DFT results

With TM, we obtain for Rh at the Au position in B11 AuTi (space group P4/nmm) (sublattice concentration 1/16) a density of states within about 0.4 eV of the Fermi level of 0.639 states/eV per atom.
With LDA, we obtain for Se at the Si position in Bi4Si3O12 (space group I-43d) (sublattice concentration 1/6) a calculated widest gap near the Fermi level of 2.748 eV and a calculated gap between filled and empty levels of 2.748 eV. Experiment gives undoped Bi4Si3O12 (I-43d) an optical gap of 4.35 eV (single crystal, transmission cut-off wavelength).
Calculations on the (11-20) surface of Ni3AuSn6 (space group R-3m) (4.3 Å film) with HSE06 yield a work function of 4.45 eV.
With mTASK, we obtain for Y substituting for Ca in SrCaGe (space group P4/nmm) (1 in 8) (remark: doubtful) a calculated widest gap near the Fermi level of 0.907 eV.